Calculated properties

Formula  Symmetry  System  experiment  Functional  Remark  Result
ScVFe2C  P4/mmm  -  -  r²SCAN  doubtful: a missing or small moment may come from starting with too little spin, or none  formation energy from the elements 0.11 eV atom⁻¹
TiVWCo9  R3m, No. 160  -3.6% (11-20) biaxial strain  -  mBEEF  -  density of states within about 0.4 eV of the Fermi energy 0.792 states/eV per atom
C7H3F2N  P21/m  at 2 GPa  -  HSE06+D3(BJ)  -  calculated direct band gap 4.302 eV
hexagonal delafossite ScCuO2  -  -  ScCuO2 (3-layer polytype, R-3m): optical gap 3.88 eV (powder, UV-vis absorption spectra)  LDA  -  calculated direct band gap 2.345 eV